DFT results

r2SCAN meta-GGA gives monoclinic CsSeTe2TlZr (P2_1/c) a density ρ of 5.55 g/cm^3 and a cohesive energy of 3.72 eV/atom.
Measurements on MgMoO4 (C2/m) find an optical gap of 4.97 eV (the energy at which the edge's Urbach tails converge, from 100 to 500 K, by optical absorption, on a single crystal). r²SCAN+U gives beta-MgMoO4 (C2/m) a theoretical min. direct gap of 4.18 eV.
r2SCAN meta-GGA gives Sc3Re2GeB2 (Fmm2) an E_f of -0.55 eV/atom.
r2SCAN meta-GGA gives NaInO2 (R-3m) an E_f of -1.88 eV/atom.
the bands' velocities (r²SCAN, with PBEsol's spin-orbit correction) gives Li8Sb (P-3m1) an unscreened free-carrier plasma energy (r2SCAN meta-GGA, any SOC correction included) of 3.38 eV.
r2SCAN meta-GGA predicts that the (101) surface of Hf2GeO6 (P42/mnm) has an E_surf of 1.33 J/m2.
HSE06 hybrid DFT predicts that Y6BeI12 (R-3) has a HSE06 frequency of the most intense IR mode of 457 cm-1, a band strength A of the most intense infrared absorption with the HSE06 hybrid functional of 3479 km/mol per formula unit, a volume-normalized sum of all IR mode intensities calculated with HSE06 of 9.49 km/mol per Å³, a HSE06 intensity of the strongest IR band as a share of the total IR intensity of 49 % and a maximum phonon frequency ω_max at Γ (HSE06, no NAC) of 473 cm-1.
r2SCAN meta-GGA predicts that trigonal In4Se5 (P-3m1) has a magnetic moment per atom of 0.00 μB per atom.
r2SCAN meta-GGA predicts that Mg2AlO2(BO3) (P2/m) has a magnetic moment per atom of 0.00 μB per atom.
r2SCAN meta-GGA predicts that cubic KO12Sr3Ta4 (Im-3) has a theoretical band-gap energy of 0.00 eV.
r2SCAN meta-GGA gives AlTa2O6 (P42/mnm) a frequency of the lowest-lying optical mode of 85 cm-1.
Experiment gives Mg3N2 (Ia-3) a band gap of 2.8 eV (anti-bixbyite). r2SCAN meta-GGA predicts that Mg3N2 (Ia-3) has a theoretical min. direct gap of 2.22 eV.
r2SCAN meta-GGA gives cubic S4Sn3 (Pm-3m) a density ρ of 4.85 g/cm^3, an energy above the lowest-energy combination of other phases of 228 meV per atom, a cohesive energy of 3.35 eV/atom and an electronic DOS g(EF) of 0.46 per eV per atom.
Experiment gives HgSe (F-43m) a band gap of 0.0 eV (zero-gap material). DD-r²SCANH with spin-orbit coupling gives cinnabar-type HgSe (P3221) a theoretical band-gap energy of 1.64 eV.
r2SCAN meta-GGA gives SrWSiN4 (P63) (temperature: 300) a phonon thermal conductivity along the c axis at room temperature from r2SCAN Boltzmann transport calculations of 1.97 W m-1 K-1.
r2SCAN meta-GGA predicts that cubic BeCoLiSi (F-43m) has a magnetic moment per atom of 0.00 μB per atom.
r2SCAN meta-GGA gives CaPtO3 (Cmcm) a bulk modulus B0 of 170 GPa.
r2SCAN meta-GGA predicts that hexagonal OPbSr3 (P6_3/mmc) has a density ρ of 5.69 g/cm^3, an energy above the lowest-energy combination of other phases of 29 meV per atom and a cohesive energy of 3.84 eV/atom.
r2SCAN meta-GGA gives a (221) slab of tetragonal MoSiV2 (P4_2/mmc) an E_surf of 2.95 J/m2.
r²SCAN+U with independent particles and r²SCAN+U's gap predicts that rhombohedral CuO3Sc (R3c) has a difference in optical absorption threshold between polarizations of 0.00 eV, an electronic contribution to the relative permittivity at the independent-particle level of 10.41, an optical absorption coefficient α at 589 nm of 38.31 per μm and a theoretical maximum solar cell efficiency for a film 30 nm thick of 24.2 %.
DFT (PBEsol) predicts that PrZn2N2 (P-3m1) has an E_f of -0.38 eV/atom.
r2SCAN meta-GGA gives tetragonal CdCuHgInTe4 (I-4) a bulk modulus B0 of 44 GPa.
r2SCAN meta-GGA predicts that hexagonal NaPd3Tl5 (P6/mmm) has a bulk modulus B0 of 50 GPa.
an independent-particle absorption spectrum (r²SCAN+rVV10, shifted to HSE06's gap) predicts that orthorhombic B3CsSe5 (P2_12_12_1) has a long-wavelength birefringence in the independent-particle approximation of 0.227, a difference in optical absorption threshold between polarizations of 0.08 eV, an independent-particle refractive index in the long-wavelength limit of 2.21, an electronic contribution to the relative permittivity at the independent-particle level of 4.87 and a theoretical optical absorption edge minus bandgap of 0.38 eV.
r²SCAN+U predicts that triclinic Ca2NiO6Sb (P-1) (remark: the magnetic order is undecided) has a magnetic moment per atom of 0.10 μB per atom.
r2SCAN meta-GGA gives orthorhombic GdLuO3 (Pba2) a bulk modulus B0 of 152 GPa.
In the lab, O2Sn (P42/mnm) shows a thermal conductivity of 55 W/(m K) (rutile, in the basal plane) and a thermal conductivity of 51.4 W/(m K) (tetragonal, single crystal, along c, 298 K, laser flash). Boltzmann equation in PET-MAD, on a structure that the potential relaxed and DFT didn't predicts that tetragonal O2Sn (P4_2/mnm) (temperature: 300) has a relative weight of the Wigner coherence term in κ_lat at room temperature (BTE with an ML interatomic potential) of 0.38 %, a MLIP-BTE ratio of four-phonon to total scattering for heat-conducting modes at room temperature of 4.5 %, a MLIP-BTE mean free path Λ50 at 50% thermal conductivity accumulation at room temperature of 67.6 nm, a phonon thermal conductivity along a at room temperature from the BTE with MLIP force constants of 37.39 W m-1 K-1, a κL along b at room temperature (BTE, MLIP) of 37.39 W m-1 K-1 and a c-axis lattice thermal conductivity at room temperature from the Boltzmann transport equation with a machine-learned potential of 59.56 W m-1 K-1.
Experiment gives SbTeI (C2/m) a formation enthalpy of -55.9 kJ/mol, or -0.193 eV per atom (at 298 K, by electromotive force measurements). r²SCAN+D4 gives SbTeI (C2/m) an E_f of -0.26 eV/atom.
rev-vdW-DF2 gives Ge2Si2IBr (P3m1) a density ρ of 4.16 g/cm^3 and an energy above the lowest-energy combination of other phases of 65 meV per atom.
Meep, on r²SCAN+rVV10 with the gap of HSE06 gives FeRuTe2Se2 (Pm) a WGP extinction ratio at 365 nm of 57.0 dB and an optical transmission through the wire-grid polarizer (WGP) at 365 nm of 56 %.
r²SCAN+rVV10 predicts that a (012) slab of orthorhombic Ge2SSe (Pmc2_1) has an E_surf of 0.37 J/m2.
r2SCAN meta-GGA gives orthorhombic BrFSn (Pna2_1) a r2SCAN electronic dielectric constant of 4.02.